formula  space group  system  experiment  functional  remark  result
hexagonal zirconium nitride (10-10) surface  #194  8.2 Å thin film  -  PET-MAD-S 1.6 (machine-learned potential)  -  γ_surf 1.78 J/m^2
NiAs-type chromium antimonide (10-10) surface  -  7.0 Å thin film  -  DFT-PBEsol  -  DOS within ~0.2 eV of EF 0.421 states/eV per atom; spin polarization near the Fermi level 66.25 %; maximum local spin moment 3.157 μB
LiNbO3-type FeInO3  #161  cadmium dopant on an iron site (CdFe), 25% Cd doping  -  DFT-PBEsol  not the ground state  DOS within ~0.4 eV of EF 0.344 states/eV per atom; spin polarization near the Fermi level -70.85 %; total magnetization of the cell 12 μB; maximum local spin moment 3.946 μB
ordered Hf0.5Zr0.5Se1.5S0.5  -  2D form  -  DFT-PBE  -  conduction band minimum below the vacuum level 5.17 eV
bcc indium (0 0 1) surface  -  13.3 Å thin film  -  DFT-PBE  -  mean nearest-neighbour (NN) spacing 3.285 angstrom; slab thickness between the outermost nuclei 11.32 angstrom; shortest interatomic distance 3.275 angstrom
trigonal CdCl6Pb2  #162  -  -  PET-OMat-S (machine-learned potential)  -  ΔHf -1.28 eV per atom
monoclinic AlAsIn2P2  #8  -  -  MACE-MPA-0 (machine-learned potential)  -  volume per atom 25.3 Å³ per atom
cubic AsFeSi  #216  -  -  AM05  doubtful  DOS within ~0.4 eV of EF 0.632 states/eV per atom
tetragonal CNNbTi (1 1 0) surface  #123  6.5 Å thin film  -  DFT-PBE  doubtful: it includes the strain energy of another functional's geometry  γ_surf 1.37 J/m^2
Ba2ZnSb2  C2/c  -  -  HSE06@PBE  -  calculated width of the largest electronic gap close to EF 0.722 eV; calculated ε(lowest unoccupied) − ε(highest occupied) 0.722 eV
monoclinic ordered Si0.5Ge0.5 (0 1 0) surface  #8  H-capped slab of thickness 4.0 Å  -  DFT (LDA)  -  ionization potential 4.90 eV
cubic indium phosphide (1 1 0) surface  #216  10.4 Å thin film  bulk InP (zincblende, F-43m): band gap = 1.42 eV  HSE06@PBE  -  calculated direct gap Eg,dir 1.815 eV